Calculated properties

1. Si3As4 [P-43m]: G0W0 with spin-orbit coupling calculated band gap 1.12 eV
2. Hg3Cd8FeTe12 [P1]: r²SCAN+rVV10 calculated band gap 0.62 eV
3. Y2ScN3 [C2/m]: HSE06 hybrid DFT calculated band gap 1.00 eV
4. Ag7Zn(P2O7)4 [C2]: HSE06 hybrid DFT calculated band gap 2.16 eV
5. Sr2GeSe4 [Ama2]: an optimally tuned hybrid with spin-orbit coupling calculated band gap 3.30 eV [measured: band gap = 2.0 eV (optical)]
6. Ni5Pd3 [P4/mmm]: r2SCAN meta-GGA calculated band gap 0.00 eV
7. ternary skutterudite Rh2Ge3Se3 [R-3]: G0W0 with spin-orbit coupling calculated band gap 1.09 eV
8. Ca3Al2As4 [C2/c]: HSE06 hybrid DFT calculated band gap 1.73 eV
9. Ga8Al7BiAs8P8 [P1]: r²SCANh calculated band gap 0.92 eV
10. Sr24Hf3TcO32 [Pm-3m]: r2SCAN meta-GGA calculated band gap 2.42 eV
11. CdC4N2H14Cl4 [P2_1/c]: HSE06 hybrid DFT calculated band gap 4.85 eV
12. zinc indium selenide [I-4]: G0W0 with spin-orbit coupling calculated band gap 2.09 eV [measured: band gap = 1.82 eV]
13. Al2Ge2O7 [C2/c]: DD-r²SCANH with spin-orbit coupling calculated band gap 7.67 eV
14. TlGeF3 [P1]: r²SCAN+rVV10 calculated band gap 3.56 eV
15. ordered Hf0.75Ti0.25O2 [I-42m]: r²SCAN+rVV10 calculated band gap 3.88 eV
16. Ba8Ag7CuTe8F8 [I-4m2]: r²SCAN+rVV10 calculated band gap 2.02 eV
17. Mg4ReIn8Sn3As16 [I-4m2]: HSE06 hybrid DFT calculated band gap 0.57 eV
18. cubic BaSnO3 [Pm-3m]: r2SCAN meta-GGA calculated band gap 1.57 eV [measured: band gap = 3.1 eV (perovskite)]
19. Al4GeC4 [P6_3mc]: r2SCAN meta-GGA calculated band gap 1.16 eV
20. Ba2LaAg5S6 [C2/m]: HSE06 hybrid DFT calculated band gap 2.21 eV
21. Ni8Ga [I4/mmm]: r2SCAN meta-GGA calculated band gap 0.00 eV
22. Sr3GaN3 [P6_3/m]: HSEsol calculated band gap 1.45 eV
23. Ti3C2P [P6_3/mmc]: r2SCAN meta-GGA calculated band gap 0.00 eV
24. AgIn2SbTe2 [I-4m2], start: HSE06: GW (G0W0@HSE06) calculated band gap 0.63 eV
25. Na2LaIO6 [R-3]: HSE06 hybrid DFT calculated band gap 4.73 eV
26. Hg12Cd11TiO24 [C2/m]: HSE06 hybrid DFT calculated band gap 0.00 eV
27. 1T-Gd2CCl2: HSE06 hybrid DFT calculated band gap 1.45 eV [measured: band gap = 0.39 eV (layered trigonal MXene-type, powder, UV-vis-NIR diffuse reflectance)]
28. La3ScO6 [R-3]: DD-r²SCANH with spin-orbit coupling calculated band gap 6.55 eV
29. β-bismuth tantalate: an optimally tuned hybrid with spin-orbit coupling calculated band gap 4.10 eV [measured: band gap = 2.77 eV (powder, UV-visible diffuse reflectance)]
30. Ti6Al7 [R-3m]: DFT (PBEsol) calculated band gap 0.00 eV
31. Y16Rh15Cd [Fm-3m]: r2SCAN meta-GGA calculated band gap 0.00 eV
32. Sr2HfS4 [Pbca]: r²SCAN+rVV10 calculated band gap 1.85 eV